Calculated properties

compound & symmetry & system & method & remark & result & expt. \\
\hline
indium phosphide & - & thin (110)-oriented layer, about 12 Å thick, with antimony in place of the outermost phosphorus & DFT-PBE & - & electron affinity 3.8 eV & - \\
cadmium telluride & - & thin (10-10)-oriented layer, about 12 Å thick, with selenium in place of the outermost tellurium & DFT-PBE & - & mean nearest-neighbor separation 2.738 Å; z_max − z_min of the atomic positions 9.303 Å; nearest-neighbor distance between a substituted site and the rest of the film 2.574 Å & - \\
FeNi (1 0 0) surface & C2, No. 5 & 6.0 Å slab & DFT-r2SCAN & - & mean density of states in a window of roughly ±0.2 eV centred on E_F 0.672 states/eV per atom; largest on-site spin moment 3.097 μB & - \\
Zn2MgO3 & R3, No. 146 & Al-on-Zn substitution (site 2 of 2), 1-in-8 replacement & DFT-PBE & doubtful: it includes the strain energy of another functional's geometry & substitution energy -2.2 eV & - \\
rocksalt lead telluride (0 0 1) surface & - & 13.1 Å slab & DFT (LDA) & doubtful: it includes the strain energy of another functional's geometry & surface energy γ 0.3 J/m² & - \\
alpha-tin selenide & - & two-dimensional (2D) nanosheet, 1-layer & DFT-HSE06 & - & VBM depth below vacuum 4.6 eV & SnSe (orthorhombic (GeS-type, Pnma)): ionisation energy 4.92 eV ((100) face, XPS secondary cut-off) \\
AlInO3 & P63/mmc & (10-10) surface, 8.5 Å film & HSE06@PBE & - & VBM depth below vacuum 7.0 eV & - \\
Ga2Al2PAs3 & Pm, No. 6 & neutral Al-on-As antisite defect (site 1 of 3), 32-site supercell & DFT-PBEsol & - & average displacement of first-nearest-neighbor atoms away from the defect site 0.046 Å; largest displacement of a host atom 0.122 Å & - \\
SnRu2SeS2 (0 1 0) surface & Pc, No. 7 & 6.0 Å slab & DFT-PBEsol & - & mean nearest-neighbor separation 2.315 Å; distance between the top and bottom atomic planes of the slab 4.713 Å; closest atom–atom distance 2.207 Å & - \\
Au5Rb & P6/mmm, No. 191 & - & rev-vdW-DF2 & doubtful & mean density of states in a window of roughly ±0.4 eV centred on E_F 0.231 states/eV per atom & - \\
Pb5SSe2Te2 & Cm, No. 8 & As-on-Te substitution (site 1 of 2), 1-in-6 replacement & DFT-PBEsol & - & lattice parameter a 7.587 Å; unit-cell edge length b 4.347 Å; unit-cell parameter c 17.86 Å; average nearest-neighbor distance at the 6-coordinate dopant site 2.974 Å; change in average atomic volume -1.847 % & - \\
NbTaSc2O8 & Cm, No. 8 & - & DFT (LDA) & doubtful & electron effective mass 1.91 m0 & - \\
Mo6W (0 0 1) surface & C2/m, No. 12 & 5.2 Å slab & DFT-r2SCAN & - & mean density of states in a window of roughly ±0.2 eV centred on E_F 1.188 states/eV per atom & - \\
omega-phase titanium (10-10) surface & - & 14.5 Å slab & MEAM (force field) & - & surface energy γ 2.8 J/m² & Ti (P63/mmc): mean surface energy 1.7 J/m² \\
ZnCdTe2 & P-4m2, No. 115 & - & DFT-PBEsol & - & lattice parameter a 4.425 Å; unit-cell parameter c 6.314 Å & - \\
BiSbTe3 & R3m, No. 160 & two-dimensional (2D) nanosheet, 1-layer & DFT (LDA) & - & hole effective mass m_h* harmonically averaged over directions 0.339 m0 & - \\
ZnCeSbO (1 0 0) surface & P4/nmm, No. 129 & 8.2 Å slab & DFT-PBEsol & - & net magnetization 0.2 μB/atom & - \\
Pd & Fm-3m & (001) surface, 11.6 Å film & PW91 & doubtful: it includes the strain energy of another functional's geometry & surface energy γ 1.5 J/m² & Pd (fcc, Fm-3m): mean surface energy 2.1 J/m² \\
Zr2N (1 0 0) surface & P42/mnm, No. 136 & 8.1 Å slab & SevenNet-0 (machine-learned potential) & - & surface energy γ 1.7 J/m² & - \\
D03 CoFe3 (1 1 0) surface & - & 4.0 Å slab & PET-OMat-S (machine-learned potential) & - & surface energy γ 2.4 J/m² & - \\
NiCoSi2 (0 1 0) surface & Pmc21, No. 26 & 5.8 Å slab & DFT (LDA) & doubtful: it includes the strain energy of another functional's geometry & surface energy γ 3.5 J/m² & - \\
Sn3GeSSe7 & Pm & sheet, 1 layer & PBE+D3(BJ) & - & calculated band gap E_g 0.5 eV & - \\
platinum ditelluride (10-10) surface & P-3m1, No. 164 & 10.5 Å slab & PBE+D3(BJ)-ATM & - & mean density of states in a window of roughly ±0.2 eV centred on E_F 0.304 states/eV per atom & - \\
PtMg2Si (10-10) surface & P63/mmc, No. 194 & 7.4 Å slab & DFT-PBE & - & WF 3.6 eV & - \\